| Crystal | Symmetry | System | Functional | Remark | Result | experiment |
|---|---|---|---|---|---|---|
| hcp elemental cadmium(10-10) surface | - | 5.1-Å-thick slab | WC | - | density of states within about 0.4 eV of the Fermi level 0.388 states/eV per atom | - |
| Cs2AgInCl4F2 | I4/mmm | - | DFT (r2SCAN) | doubtful | hole mass (harmonic mean over directions) 0.799 m_e | - |
| CeNi2SiGe(100) surface | I4mm | 6.1-Å-thick slab | DFT (r2SCAN) | doubtful: it includes the strain energy of another functional's geometry | surface energy 1.7 J/m2 | - |
| RuIrCo | Imm2 | - | MACE-MPA-0 (machine-learned potential) | - | bulk modulus 293 GPa | - |
| LaSi2NbO8(100) surface | I-4m2 | 10.3-Å-thick slab | DFT (LDA) | doubtful: it includes the strain energy of another functional's geometry | surface energy 0.6 J/m2 | - |
| scheelite calcium wolframate(001) surface | - | 8.6-Å-thick slab | DFT (PBE) | - | ionization potential 7.6 eV | - |
| CsRbMnF6 | F-43m | Sb_Mn defect, 1 of 4 replaced | DFT (PBEsol) | - | lattice constant a 8.791 Å; mean distance from the doped site to its 6 nearest neighbours 1.911 Å; change in volume per atom 3.518 % | - |
| Sr2CaMgF8 | I4/mmm | - | DFT (r2SCAN) | doubtful: it includes the strain energy of another functional's geometry | formation energy -4.0 eV/atom | - |
| vacancy-ordered double perovskite cesium titanium(IV) chloride | - | S_Cl defect, 1 of 24 replaced | PBE0 | - | calculated gap between filled and empty levels 2.242 eV; net spin moment of the cell 1 μB; largest spin moment on one atom 0.512 μB | - |
| ordered Sn0.1Ge0.7Si0.2 | Cm | - | SCAN | - | density of states within about 0.4 eV of the Fermi level 0.046 states/eV per atom | - |
| ordered In0.2Ga0.4Al0.4As(010) surface | Cm | 6.2-Å-thick slab | DFT (r2SCAN) | - | ionization potential 5.4 eV | - |
| ordered Si0.5Ge0.25Sn0.25 | R3m | - | MACE-MPA-0 (machine-learned potential) | - | volume 24 Å³/atom | - |
| anatase HfO2 | I41/amd | (110) surface, 4.2 Å film | DFT (PBE) | - | calculated band gap 2.8 eV | bulk HfO2 (phase not stated): band gap = 5.5 eV |
| rock-salt MgSe | Fm-3m | neutral Cu interstitial, 54-atom cell | DFT (r2SCAN) | - | largest shift of a host atom 0.248 Å | - |
| Be3La2As2P2 | Amm2 | - | PET-MAD-S 1.6 (machine-learned potential) | - | shear modulus (Hill average) 27.43 GPa; Young's modulus (Hill average) 72.64 GPa; highest zone-centre vibration of the computed cell 661.8 cm⁻¹ | - |
| GeCrTe3 | R-3 | 2D sheet, layer count 2 | DFT (LDA) | - | ionization potential 5.1 eV | - |
| sodium bismuth disulfide(11-20) surface | R-3m | 4.0-Å-thick slab | DFT (PBE) | - | calculated smallest direct gap 2.562 eV | NaBiS2 (alloy, Fm-3m): band gap = 1.4 eV (nanostructure, optical absorption) |
| ordered Zr0.5Ti0.5O2 | Pmn21 | - | MACE-MPA-0 (machine-learned potential) | - | volume 20 Å³/atom | - |
| LaCuSbO(101) surface | P4/nmm | 7.6-Å-thick slab | DFT (r2SCAN) | - | work function 2.5 eV | - |
| epsilon-cobalt monosilicide(001) surface | - | 8.9-Å-thick slab | DFT (LDA) | doubtful: it includes the strain energy of another functional's geometry | surface energy 2.4 J/m2 | - |
| argutite (germanium oxide) | - | P_O defect, 1 of 16 replaced | r2SCAN+rVV10 | doubtful: it includes the strain energy of another functional's geometry | substitution energy 7.5 eV | - |
| ordered Sc1.5In1.5YN4 | Pm | - | optB88-vdW | doubtful: it includes the strain energy of another functional's geometry | formation energy -1.4 eV/atom | - |
| molybdenum | - | W_Mo defect, 1 of 32 replaced | WC | - | density of states within about 0.4 eV of the Fermi level 0.668 states/eV per atom | - |
| MnBi2Se2Te2 | R-3m | sheet, 2 layers | r2SCAN+rVV10 | - | ionization potential 5.4 eV | - |
| AlGa3N4 | P3m1 | - | DFT (PBEsol) | - | density 5.444 g/cm³; mean distance to the nearest neighbour 1.924 Å; lattice constant a 3.164 Å; lattice constant c 10.28 Å; mean distance from Al to its 4 nearest neighbours 1.910 Å; mean distance from Ga to its 4 nearest neighbours 1.942 Å | - |
| ordered GaTe0.5Se0.5 | R3m | 2D sheet, 1L | DFT (LDA) | doubtful | ionization potential 5.2 eV | - |
| L12 TiPd3(111) surface | - | 8.9-Å-thick slab | DFT (PBE) | - | work function 5.0 eV | - |
| GeSn2N4 | P21/m | (010) surface, 8.3 Å film | DFT (r2SCAN) | - | ionization potential 5.9 eV | - |
| Sr2CaMgC4O12 | Pm | - | DFT (r2SCAN) | doubtful | hole mass (harmonic mean over directions) 2.908 m_e | - |
| GeSi9 | R3m | neutral Ge-on-Si antisite (site 3 of 9), 30-atom cell | hybrid DFT (HSE06) | - | calculated widest gap near the Fermi level 1.118 eV; calculated gap between filled and empty levels 1.118 eV | - |
| BAs | P-6m2 | sheet, 3 layers | DFT (LDA) | - | cleavage energy 0.2 J/m2 | - |
| ordered Ga0.6Al0.4As0.2Sb0.8 | Cm | - | DFT (PBEsol) | - | formation energy -0.2 eV/atom | - |